Within N12-SX, Te incorporated on the S sublattice (4-fold site) in Bi₂OS₂ (P4/nmm) (with 12.5% tellurium) (remark: doubtful) is found to have a computed largest gap near E_F of 1.162 eV and a computed gap between the highest occupied and lowest unoccupied levels of 1.162 eV. As measured, Bi2OS2 (P4/nmm) has an optical gap of 0.99 eV (from a Tauc plot that assumes a direct transition, at an unstated temperature, by diffuse reflectance, on a powder).
Within rev-vdW-DF2, a neutral S monovacancy (site 1 of 2) in silver gold sulfide (AgAuS₂) (P2₁/c) (32 atoms per supercell) is found to have a computed largest gap near E_F of 0.306 eV and a computed gap between the highest occupied and lowest unoccupied levels of 0.306 eV.
S incorporated on the As sublattice in ordered InP₀.₇₅As₀.₂₅ (I2₁2₁2₁) (site fraction 1/4) was studied in HSE06, where its computed largest gap near E_F equals 0.926 eV and its computed gap between the highest occupied and lowest unoccupied levels equals 0.000 eV.
Within HISS, Re incorporated on the Fe sublattice in FeK₂C₄O₄ (Fddd) (site fraction 1/4) is found to have a computed largest gap near E_F of 2.137 eV, a computed gap between the highest occupied and lowest unoccupied levels of 1.053 eV, a total spin moment per cell of 1 μB and a largest on-site spin moment of 0.043 μB.
A neutral S monovacancy (site 2 of 4) in Zn₆S₄SeTe (Cm) (36 atoms per supercell) was studied in HSE06, where its computed largest gap near E_F equals 2.242 eV and its computed gap between the highest occupied and lowest unoccupied levels equals 2.242 eV.
Within r2SCANh, Br incorporated on the S sublattice (site 2 of 4) in wurtz-kesterite copper zinc silicon sulfide (site fraction 1/16) is found to have a computed largest gap near E_F of 1.407 eV, a computed gap between the highest occupied and lowest unoccupied levels of 1.407 eV, a total spin moment per cell of 1 μB and a largest on-site spin moment of 0.283 μB. Experiment gives undoped Cu2ZnSiS4 (α, orthorhombic) a band gap of 3.04 eV.
Co incorporated on the Rh sublattice in lithium rhodium hydride (Li₃RhH₄) (Cmcm) (site fraction 1/8) was studied in PBEsol0 (remark: doubtful), where its computed largest gap near E_F equals 1.419 eV and its computed gap between the highest occupied and lowest unoccupied levels equals 1.419 eV.
H incorporated on the O sublattice in scheelite-type yttrium orthovanadate (I4₁/a) (with 6.25% hydrogen) was studied in B3LYP, where its computed largest gap near E_F equals 2.766 eV, its computed gap between the highest occupied and lowest unoccupied levels equals 2.766 eV, its total spin moment per cell equals 1 μB and its largest on-site spin moment equals 0.680 μB. Experiment gives undoped YVO4 (I41/amd) a band gap of 3.7 eV (host lattice of activated phosphor).